Calculated properties

manganese(II) fluorosulfate (MnS₂O₆F₂) (space group P3̄), free-standing 2D crystal, thickness 1 layer; HSE06+D3(BJ); theoretical band gap 6.32 eV
Sr₂AgAl (010) surface (space group P2₁/m), 11.6 Å thick film; r2SCAN meta-GGA; theoretical band gap 0.00 eV
Ba₂GeNAs (space group P2₁/m); r2SCAN meta-GGA; theoretical band gap 0.15 eV
Y₂PtSi, (001) surface slab, thickness ≈ 7 Å, indices referred to the ordered cell, Sc substituted for the outermost Y; HSEsol+SOC; theoretical band gap 0.00 eV
MgRuGa (110) surface (space group I4mm), 11.2 Å thick film; HSEsol+SOC; theoretical band gap 0.00 eV
CoPtNi₃Al₃ (110) surface (space group P4mm), 8.0 Å thick film; DFT (PBEsol); theoretical band gap 0.00 eV
Zr3GaC (space group Cmcm); TM; theoretical band gap 0.00 eV
Mg₂SeS₅ (space group C2/c); HSE06 hybrid DFT; theoretical band gap 0.00 eV
InGa₂Sb₃ (space group Cmc2₁); rMS-RPBEl; theoretical band gap 0.00 eV
rhombohedral perovskite BiAlO₃; HSE06 hybrid DFT; theoretical band gap 4.22 eV
Ti₅CN₄ (space group I4/mmm); HSE06 hybrid DFT; theoretical band gap 0.00 eV
CaNiAl, (010) surface slab, thickness: approx. 8 Å, indexing: ordered cell; HSE06 hybrid DFT; theoretical band gap 0.00 eV
germanium monoselenide (GeSe) (space group Imm2), (100) facet, 11.3 Å thick film; optB88-vdW; theoretical band gap 0.87 eV; vs measured: bulk GeSe (Pnma): band gap 1.08 eV (powder, optical reflectance)
KCl₂ (010) surface (space group C2/m), 8.6 Å thick film; HSE12; theoretical band gap 3.99 eV
RhSn (112̄0) surface (space group P6₃/mmc), 7.8 Å thick film; HSE06 hybrid DFT; theoretical band gap 0.00 eV
TlO₄Br (space group Pnma); r²SCAN+rVV10; theoretical band gap 3.45 eV
Sc6MnAs2 (space group P-62m); TASK; theoretical band gap 0.00 eV
SrNi₂In₂ (110) surface (space group C2/m), 11.4 Å thick film; r2SCAN meta-GGA; theoretical band gap 0.00 eV
PbMnBr₄ (space group P2/m); HLE16; theoretical band gap 3.14 eV
Ir₃Ga₂Al (101) surface (space group P4/mmm), 8.6 Å thick film; DFT (PBEsol); theoretical band gap 0.00 eV
Sc2AlSi2 (space group P4/mbm), (100) surface, 16.4 Å film; BLYP; theoretical band gap 0.00 eV
UFe₂CSi (100) surface (space group Cmcm), 5.5 Å thick film; DFT (PBEsol) (remark: doubtful); theoretical band gap 0.00 eV
Ni₂Cu₃Al₃ (101̄0) surface (space group P6̄2m), 16.8 Å thick film; MS-B86bl; theoretical band gap 0.00 eV
WRhPt (100) surface (space group Imm2), 6.8 Å thick film; HSE06 hybrid DFT; theoretical band gap 0.00 eV